Calculated properties

| crystal | symmetry | experiment | theory | volume [Å³/atom] |
|---|---|---|---|---|
| ScGeSbTe4 | Pnma | - | DFT-r2SCAN | 33.3 |
| Bi4O4TeCl2 | I4/mmm | - | DFT-r2SCAN | 19.6 |
| CaMgNi4 | F-43m | - | DFT-r2SCAN | 14.0 |
| Ba2Ge | P-62m | Ba2Ge (Pnma): volume = 38.42 Å³/atom (diffraction) | DFT-r2SCAN | 38.7 |
| Y4HfN3Cl4 | R-3m | - | r2SCAN+D4 | 18.7 |
| La2Y | P6_3/mmc | - | DFT-PBEsol | 32.9 |
| CsY4BiTe4 | R3m | - | DFT-r2SCAN | 33.7 |
| Mg2AgIn | P4/mmm | - | DFT-r2SCAN | 20.4 |